Simulation summary

According to DFT (r2SCAN), Zn2CoMn9N12 (space group No. 69) has a maximum on-site magnetic moment of 3.39 Bohr magnetons, a saturation magnetisation μ_0M_s of 0.00 T, a magnitude of the spin polarisation of the Fermi-level density of states of 0.00 % and a lowest energy among non-FM spin configurations, referenced to FM of -80 meV per magnetic atom.
At the DFT (r2SCAN) level, VFe6Co (space group No. 139) shows a maximum on-site magnetic moment of 2.71 Bohr magnetons, a saturation magnetisation μ_0M_s of 1.85 T and a magnitude of the spin polarisation of the Fermi-level density of states of 0.00 %.
According to r2SCAN+U, dichromium pentafluoride (space group No. 15) has a maximum on-site magnetic moment of 3.06 Bohr magnetons, a saturation magnetisation μ_0M_s of 0.00 T and a lowest energy among non-FM spin configurations, referenced to FM of -9 meV per magnetic atom. In experiments on Cr2F5 (C2/c), the ordered moment is 3.59 μB (for Cr, the larger of two sites', assigned to Cr²⁺, at 2 K, by neutron diffraction, on a powder).
At the r2SCANh level, Cu3GeO4 (space group No. 10) (remark: the magnetic order is undecided) shows a maximum on-site magnetic moment of 0.71 Bohr magnetons, a saturation magnetisation μ_0M_s of 0.00 T and a lowest energy among non-FM spin configurations, referenced to FM of 0.0 meV per magnetic atom.
At the DFT (r2SCAN) level, Cs2MnWN4 (space group Cm) (remark: the magnetic order is undecided) shows a maximum on-site magnetic moment of 2.51 Bohr magnetons, a saturation magnetisation μ_0M_s of 0.00 T and a magnitude of the spin polarisation of the Fermi-level density of states of 0.00 %.
According to DFT (r2SCAN), Li2CrO3 (space group No. 12) has a maximum on-site magnetic moment of 1.66 Bohr magnetons, a saturation magnetisation μ_0M_s of 0.00 T and a lowest energy among non-FM spin configurations, referenced to FM of -3 meV per magnetic atom.
According to DFT (r2SCAN), Co2Fe5S8 (space group P-42m) has a maximum on-site magnetic moment of 3.39 Bohr magnetons, a saturation magnetisation μ_0M_s of 0.16 T, a magnitude of the spin polarisation of the Fermi-level density of states of 96 % and a lowest energy among non-FM spin configurations, referenced to FM of -278 meV per magnetic atom.
At the DFT (r2SCAN) level, BaZnGa (space group P-6m2) (remark: the magnetic order is undecided) shows a maximum on-site magnetic moment of 0.05 Bohr magnetons, a saturation magnetisation μ_0M_s of 0.03 T and a magnitude of the spin polarisation of the Fermi-level density of states of 43 %.
According to hybrid DFT (HSE06), Cu3OF4 (space group No. 15) has a maximum on-site magnetic moment of 0.82 Bohr magnetons, a saturation magnetisation μ_0M_s of 0.00 T and a lowest energy among non-FM spin configurations, referenced to FM of -21 meV per magnetic atom.
According to DFT (r2SCAN), InCrTe2 (space group No. 164) has a maximum on-site magnetic moment of 3.40 Bohr magnetons, a saturation magnetisation μ_0M_s of 0.00 T, a magnitude of the spin polarisation of the Fermi-level density of states of 0.00 % and a lowest energy among non-FM spin configurations, referenced to FM of -11 meV per magnetic atom.
At the DFT (r2SCAN) level, U4PdGa12 (space group Im-3m) shows a maximum on-site magnetic moment of 2.32 Bohr magnetons, a saturation magnetisation μ_0M_s of 0.00 T, a magnitude of the spin polarisation of the Fermi-level density of states of 0.00 % and a lowest energy among non-FM spin configurations, referenced to FM of -58 meV per magnetic atom.
At the DFT (r2SCAN) level, Fe4Ni3 (space group No. 2) shows a maximum on-site magnetic moment of 2.93 Bohr magnetons, a saturation magnetisation μ_0M_s of 1.98 T, a magnitude of the spin polarisation of the Fermi-level density of states of 60 % and a lowest energy among non-FM spin configurations, referenced to FM of 53 meV per magnetic atom.
At the DFT (r2SCAN) level, Nb4O3N (space group No. 221) shows a maximum on-site magnetic moment of 0.91 Bohr magnetons, a saturation magnetisation μ_0M_s of 0.01 T, a magnitude of the spin polarisation of the Fermi-level density of states of 25 % and a lowest energy among non-FM spin configurations, referenced to FM of 102 meV per magnetic atom.
At the r2SCAN+U level, Na4Cu2TiSnO8 (space group P-1) (remark: the magnetic order is undecided) shows a maximum on-site magnetic moment of 0.69 Bohr magnetons, a saturation magnetisation μ_0M_s of 0.13 T and a lowest energy among non-FM spin configurations, referenced to FM of 0.0 meV per magnetic atom.
At the hybrid DFT (HSE06) level, gadolinium tungstate (space group No. 198) (remark: the magnetic order is undecided) shows a maximum on-site magnetic moment of 6.87 Bohr magnetons, a saturation magnetisation μ_0M_s of 0.00 T and a lowest energy among non-FM spin configurations, referenced to FM of 0.0 meV per magnetic atom.
According to r2SCAN+U, SrLa2MoO6 (space group No. 14) has a maximum on-site magnetic moment of 1.11 Bohr magnetons, a saturation magnetisation μ_0M_s of 0.00 T and a lowest energy among non-FM spin configurations, referenced to FM of -2 meV per magnetic atom.
At the r2SCAN+rVV10 level, K2MnV2O7 (space group P42/mnm) shows a maximum on-site magnetic moment of 3.88 Bohr magnetons, a saturation magnetisation μ_0M_s of 0.00 T and a lowest energy among non-FM spin configurations, referenced to FM of -3 meV per magnetic atom.
At the r2SCAN+U level, NiAu3O6 (space group P3121) shows a maximum on-site magnetic moment of 1.01 Bohr magnetons, a saturation magnetisation μ_0M_s of 0.07 T and a lowest energy among non-FM spin configurations, referenced to FM of 3 meV per magnetic atom.
According to hybrid DFT (HSE06), Mg2Mn2Al4Mo3O16 (space group No. 186) (remark: the magnetic order is undecided) has a maximum on-site magnetic moment of 4.10 Bohr magnetons, a saturation magnetisation μ_0M_s of 0.00 T and a lowest energy among non-FM spin configurations, referenced to FM of -20 meV per magnetic atom.
According to DFT (r2SCAN), CrB-type manganese monoboride has a maximum on-site magnetic moment of 2.16 Bohr magnetons, a saturation magnetisation μ_0M_s of 1.46 T, a magnitude of the spin polarisation of the Fermi-level density of states of 8 % and a lowest energy among non-FM spin configurations, referenced to FM of 5 meV per magnetic atom. Experiment gives it a saturation moment per atom of 0.77 μB (10 K, vibrating-sample magnetometry).
At the r2SCAN+U level, chromium orthoniobate (space group No. 13) shows a maximum on-site magnetic moment of 2.43 Bohr magnetons, a saturation magnetisation μ_0M_s of 0.00 T and a lowest energy among non-FM spin configurations, referenced to FM of -2 meV per magnetic atom.
At the DFT (r2SCAN) level, NaPt3O6 (space group No. 65) (remark: the magnetic order is undecided) shows a maximum on-site magnetic moment of 0.19 Bohr magnetons, a saturation magnetisation μ_0M_s of 0.06 T, a magnitude of the spin polarisation of the Fermi-level density of states of 51 % and a lowest energy among non-FM spin configurations, referenced to FM of 0.0 meV per magnetic atom.
At the r2SCAN+D3 level, dititanium nitride (space group No. 166) shows a maximum on-site magnetic moment of 0.24 Bohr magnetons, a saturation magnetisation μ_0M_s of 0.00 T, a magnitude of the spin polarisation of the Fermi-level density of states of 0.00 % and a lowest energy among non-FM spin configurations, referenced to FM of -11 meV per magnetic atom.
According to r2SCAN+U, CuMg5O6 (space group No. 12) has a maximum on-site magnetic moment of 0.71 Bohr magnetons, a saturation magnetisation μ_0M_s of 0.00 T and a lowest energy among non-FM spin configurations, referenced to FM of -3 meV per magnetic atom.
According to r2SCAN+U, Ag4Mn3O8 (space group No. 155) has a maximum on-site magnetic moment of 2.69 Bohr magnetons, a saturation magnetisation μ_0M_s of 0.58 T and a lowest energy among non-FM spin configurations, referenced to FM of 6 meV per magnetic atom.
At the r2SCAN+U level, Nb3VO5 (space group No. 2) shows a maximum on-site magnetic moment of 1.47 Bohr magnetons, a saturation magnetisation μ_0M_s of 0.00 T, a magnitude of the spin polarisation of the Fermi-level density of states of 0.00 % and a lowest energy among non-FM spin configurations, referenced to FM of -9 meV per magnetic atom.
According to r2SCAN+U+rVV10, CuCo4O5 (space group P-1) has a maximum on-site magnetic moment of 2.57 Bohr magnetons, a saturation magnetisation μ_0M_s of 0.00 T and a lowest energy among non-FM spin configurations, referenced to FM of -78 meV per magnetic atom.
According to r2SCAN+U, TiNbO4 (space group No. 30) (remark: the magnetic order is undecided) has a maximum on-site magnetic moment of 0.70 Bohr magnetons, a saturation magnetisation μ_0M_s of 0.17 T and a lowest energy among non-FM spin configurations, referenced to FM of 1 meV per magnetic atom.
At the DFT (r2SCAN) level, Fe5Ge6Te6 (space group No. 164) (remark: the magnetic order is undecided) shows a maximum on-site magnetic moment of 2.86 Bohr magnetons, a saturation magnetisation μ_0M_s of 0.34 T, a magnitude of the spin polarisation of the Fermi-level density of states of 4 % and a lowest energy among non-FM spin configurations, referenced to FM of 0.0 meV per magnetic atom.
At the DFT (r2SCAN) level, LiMgV4N6 (space group No. 182) shows a maximum on-site magnetic moment of 0.30 Bohr magnetons, a saturation magnetisation μ_0M_s of 0.00 T, a magnitude of the spin polarisation of the Fermi-level density of states of 0.00 % and a lowest energy among non-FM spin configurations, referenced to FM of -6 meV per magnetic atom.
At the r2SCAN+U level, Ba8Fe7GaSi4O28 (space group No. 3) (remark: the magnetic order is undecided) shows a maximum on-site magnetic moment of 3.71 Bohr magnetons, a saturation magnetisation μ_0M_s of 0.08 T and a lowest energy among non-FM spin configurations, referenced to FM of -144 meV per magnetic atom.
According to r2SCAN+rVV10, Ti6SnTe (space group Pm-3) has a maximum on-site magnetic moment of 0.57 Bohr magnetons, a saturation magnetisation μ_0M_s of 0.41 T, a magnitude of the spin polarisation of the Fermi-level density of states of 5 % and a lowest energy among non-FM spin configurations, referenced to FM of 4 meV per magnetic atom.